| Formula | Space group | Case | Functional | Remark | Result | observed |
|---|---|---|---|---|---|---|
| wurtz-stannite MgCu2SiS4 | - | (100) plane strained biaxially by +1.5%, remaining dimensions unchanged | hybrid DFT (HSE06) | - | computed direct gap E_g,dir 2.964 eV; strain energy per atom 4.067 meV atom⁻¹; mean in-plane stress σ_∥ (positive = tensile) 2.376 GPa | unstrained MgCu2SiS4 (Pmn21): optical gap = 3.2 eV (at an unstated temperature, by diffuse reflectance) |
| Cr1 N4 Ti1 W2 | P3m1, No. 156 | P3m1 ordered phase, 14% dissimilar pairs | DFT-PBEsol | - | volume 9 Å^3/atom | - |
| Ag3 Hf1 Ti1 | P4mm, No. 99 | same cell size and shape as HfTiCu3 | DFT-PBEsol | - | mean NN distance 2.636 Å; first-shell ⟨d⟩ at the Ag site 2.700 Å | - |
| wolframite-type magnesium molybdate | P2/c, No. 13 | - | DFT (r2SCAN) | - | photon energy at which the absorption coefficient reaches 10 μm⁻¹ 3.311 eV; power reflection coefficient at 589 nm 18.65 %; n at 589 nm 2.520; optical extinction coefficient at a wavelength of 589 nm 0.000; n at 193 nm 1.601; optical extinction coefficient at a wavelength of 193 nm 0.802 | MgMoO4 (C2/m): refractive index = 1.84 (powder, at 589 nm, greatest principal value, grain immersion in white light) |
| Mn1 Zn1 Zr2 | P4/mmm, No. 123 | at a pressure of 5 GPa | r2SCAN+rVV10 | - | computed E_gap 0.0 eV | - |
| Cd2 In1 Na1 Se4 | I-42m, No. 121 | - | hybrid DFT (HSE06) | - | computed E_gap 1.9 eV | - |
| Mn6 N2 Si1 Zn1 | P4/mmm, No. 123 | - | MACE-MPA-0 (machine-learned potential) | - | E_f -0.4 eV/atom | - |
| ordered CdHf0.5Ti0.5O3 | R3, No. 146 | ε_[0001] = -3%, uniaxial | hybrid DFT (HSE06) | - | computed E_gap 4.8 eV | - |
| Al1 Mn3 Te6 | Pm, No. 6 | - | hybrid DFT (HSE06) | - | net magnetic moment μ 1.2 μ_B/atom | - |
| Al6 As1 N2 P3 | P3m1, No. 156 | at a pressure of 4 GPa | DFT (r2SCAN) | - | computed E_gap 0.0 eV | - |
| Cr2 Nb1 O8 V1 | Pmmm, No. 47 | - | DFT-PBEsol | - | electronic density of states near the Fermi level (within about 0.4 eV) 0.359 states/eV per atom; spin polarization around the Fermi energy 89.83 %; largest local magnetic moment (spin contribution) 2.348 Bohr magnetons | - |
| Cd1 Cu2 Se4 Si1 | I-42m, No. 121 | - | DFT-PBEsol | - | optical extinction coefficient at a wavelength of 193 nm 2.068 | - |
| Al1 Cr5 Si4 | P4/mmm, No. 123 | - | PBEsol+DMFT | - | maximum PM-phase persistent d-shell moment 2.042 Bohr magnetons; instantaneous d-shell moment (maximum over sites) 2.707 Bohr magnetons | - |
| paramontroseite VO2 | Pnma | +2% uniaxial strain along [001] | BEEF-vdW | - | net magnetic moment μ 0.3 μ_B/atom | - |
| Ni3 Sb1 | P63/mmc, No. 194 | at a pressure of 15 GPa | MS1 | - | computed E_gap 0.0 eV | - |
| Mn3 Ni1 Pd2 | Imma, No. 74 | - | PET-OMat-S (machine-learned potential) | - | volume 14 Å^3/atom | - |
| Hf2 Se4 Te2 Zr1 | P-3m1, No. 164 | (0001) plane strained biaxially by +1.5%, remaining dimensions unchanged | HSE03 | doubtful: the smearing may have much effect on the result | computed E_gap 0.2 eV | - |
| F6 Mn2 Pb1 | P-31m, No. 162 | - | DFT-PBEsol | - | electron effective mass m* 0.63 m₀ | - |
| Ba3 Fe1 O9 Sn2 | P-3m1, No. 164 | - | DFT (r2SCAN) | - | electronic density of states near the Fermi level (within about 0.4 eV) 0.111 states/eV per atom; spin polarization around the Fermi energy 83.74 %; largest local magnetic moment (spin contribution) 3.519 Bohr magnetons | - |
| C7H5NO5 | P-1 | - | rVV10 | doubtful | electron effective mass m* 3.39 m₀ | - |
| MoCu3RuNi3 | Cm | - | SevenNet-0 (machine-learned potential) | - | transverse acoustic velocity v_T in polycrystalline form 2.267 km s⁻¹; Θ_D (elastic) 330.2 K | - |
| Mo1 Pt8 V1 | P4/m, No. 83 | - | r2SCAN+rVV10 | - | electronic density of states near the Fermi level (within about 0.2 eV) 1.031 states/eV per atom | - |
| SmCo3B2 | P6/mmm | -3.6% uniaxial strain along [0001] | DFT-PBEsol | doubtful | net magnetic moment μ 0.9 μ_B/atom | unstrained SmCo3B2 (P6/mmm): saturation moment per atom = 0.0297 μB |
| B1 Hf4 N3 | Pm-3m, No. 221 | - | DFT (r2SCAN) | - | computed E_gap 0.0 eV | - |